First-principles data

triclinic Ca2WN3 [P-1] | r²SCAN (remark: without LO-TO splitting) | highest zone-center phonon: 930 cm-1
La3Pt3Bi4 [I-43d] | r2SCAN+rVV10 (remark: without LO-TO splitting) | highest zone-center phonon: 132 cm-1
β-copper(II) pyrophosphate [C2/m] | r²SCAN (remark: has imaginary modes; without LO-TO splitting) | highest zone-center phonon: 1131 cm-1
orthorhombic SrMgTe2 [Pnma] | r2SCAN+rVV10 (remark: without LO-TO splitting) | highest zone-center phonon: 309 cm-1
monoclinic titanium niobium oxide [Cm] | r²SCAN (remark: has imaginary modes; without LO-TO splitting) | highest zone-center phonon: 1037 cm-1 [lab value: TiNb2O7 (monoclinic Wadsley-Roth, C2/m): highest zone-centre phonon = 998.1 cm⁻¹ (powder, nanostructure, Raman spectroscopy)]
monoclinic BiSb3Te3S3 [Cm] | r2SCAN+rVV10 (remark: has imaginary modes; without LO-TO splitting) | highest zone-center phonon: 258 cm-1
cubic Ca4MgAu [F-43m] | r²SCAN (remark: without LO-TO splitting) | highest zone-center phonon: 211 cm-1
orthorhombic CaYCuSeS2 [Cmcm] | r²SCAN (remark: without LO-TO splitting) | highest zone-center phonon: 295 cm-1
alpha-cadmium sulphate | r²SCAN (remark: without LO-TO splitting) | highest zone-center phonon: 1139 cm-1
monoclinic CsCrP2S7 [C2] | r²SCAN (remark: without LO-TO splitting) | highest zone-center phonon: 596 cm-1
Ag2AsPSe4 [P1] | r2SCAN+rVV10 (remark: without LO-TO splitting) | highest zone-center phonon: 376 cm-1
KCr3(SO4)2(OH)6 [R-3m] | r2SCAN+U (remark: without LO-TO splitting) | highest zone-center phonon: 3636 cm-1